Task: estimate the PBE result for intermetallic Mo$_{2}$Ru$_{3}$ (space group R-3m, rhombohedral) (biaxially strained by +2% in the (10-10) plane, cell otherwise fixed) (remark: doubtful).
Answer: ΔE vs. the undeformed cell 21.52 meV atom⁻¹

Q: What does WC give for intermetallic LiHg$_{3}$Ga$_{3}$Bi (space group P4mm, tetragonal) (same cell size and shape as LiTl$_{3}$Ga$_{3}$Bi)?
A: The near-Fermi-level density of states (DOS, window half-width ≈ 0.2 eV) is 0.403 states/eV per atom.

Task: estimate the r2SCAN result for TiPtSiGe (space group Pmn2$_{1}$, orthorhombic) (+3% [100] uniaxial strain, lateral dimensions fixed).
Answer: computed E$_{gap}$ 0.0 eV

Task: estimate the PBEsol result for MnPtNi2 (space group C2/m) (remark: doubtful: it includes the strain energy of another functional's geometry).
Answer: formation energy -0.1 eV atom⁻¹

Task: estimate the rev-vdW-DF2 result for the indium gallium yttrium nitride InGa$_{4}$YN$_{6}$ (space group P3m1, trigonal).
Answer: volume per atom 13 Å^3/atom

Task: estimate the PBE result for TaZn2 (space group P63/mmc) (+2% biaxial strain in the (0001) plane, other dimensions held).
Answer: average nearest-neighbor distance 2.638 Å, shortest center-to-vertex distance in the Ta coordination polyhedron 2.922 Å and maximum first-shell bond length around tantalum 3.187 Å

Q: What does PBE give for Re1 S8 Ta1 W2 (space group P-6m2, #187)?
A: The magnetization M is 0.0 μB per atom.

Task: estimate the LDA result for Hf$_{3}$Mo$_{3}$C$_{2}$N$_{4}$ (space group P3m1, trigonal).
Answer: volume per atom 11 Å^3/atom

Task: estimate the PBEsol result for intermetallic Sn$_{2}$Cu (space group Fm-3m, cubic) (remark: doubtful).
Answer: near-Fermi-level density of states (DOS, window half-width ≈ 0.2 eV) 0.464 states/eV per atom and average v$_{F}$ 11.28 10⁵ m/s

Q: What does PBE give for TiCo2Pd (space group P4mm)?
A: The near-Fermi-level density of states (DOS, window half-width ≈ 0.2 eV) is 1.119 states/eV per atom, the average v$_{F}$ is 2.128 10⁵ m/s, the spin polarization ratio near the Fermi energy is -24.00 % and the maximum site-projected spin moment is 1.892 Bohr magnetons.

Q: What does PET-OMat-S (machine-learned potential) give for the lanthanum cerium bromide LaCeBr$_{6}$ (space group P-6, hexagonal) (-2% uniaxial strain parallel to [11-20])?
A: The ΔE vs. the undeformed cell is 0.822 meV atom⁻¹ and the stress along the uniaxial loading direction (positive for tension) is -0.434 GPa.

Task: estimate the CHGNet 0.3.0 (machine-learned potential) result for intermetallic FePdAgIn (space group F-43m, cubic) (at p = 4 GPa).
Answer: volume per atom 16 Å^3/atom

Q: What does PBE give for the barium copper chromium fluoride Ba$_{2}$CuCrF$_{8}$ (space group Fmmm, orthorhombic) (biaxially strained by +0.75% in the (100) plane)?
A: The magnetization M is 0.4 μB per atom.

Q: What does LDA give for wurtzite SiGe (space group P63mc) (-1.2% uniaxial strain along [11-20]) (remark: without LO-TO splitting)?
A: The highest phonon wavenumber at q = 0 (without LO–TO splitting) is 417 cm^-1.
In the lab, Si0.5Ge0.5 (diamond-type random alloy, Fd-3m) shows a highest zone-centre phonon of 490 cm⁻¹ (film, 300 K, Raman scattering).

Q: What does PET-OMAD-S (machine-learned potential) give for the tantalum niobium nitride TaNb$_{2}$N$_{3}$ (space group Pmn2$_{1}$, orthorhombic) (biaxially strained by +1.6% in the (001) plane)?
A: The ΔE vs. the undeformed cell is 10.99 meV atom⁻¹ and the average in-plane stress (tensile positive) is 10.18 GPa.

Q: What does PBEsol give for the lanthanum yttrium aluminum oxide LaYAl$_{2}$O$_{6}$ (space group Imm2, orthorhombic) (+5.4% [001]/[100] shear strain)?
A: The reciprocal of the direction-averaged inverse hole effective mass is 1.565 m0, the ΔE vs. the undeformed cell is 8.975 meV atom⁻¹ and the shearing stress is 5.044 GPa.